DFT results

We ran r²SCAN on CaMnO3 [Pnma] (spins ferromagnetic) and found that its cell length a is 5.293 Å, its cell parameter along the b axis is 7.446 Å, its c is 5.256 Å, its calculated density is 4.586 g/cm^3 and its average nearest-neighbor distance is 1.985 Å. Experiment gives CaMnO3 (orthorhombic perovskite, Pnma) a = 5.283, b = 7.467, c = 5.267 Å (powder, Pnma setting, synchrotron XRD in diamond anvil cell, on the paper's own axes).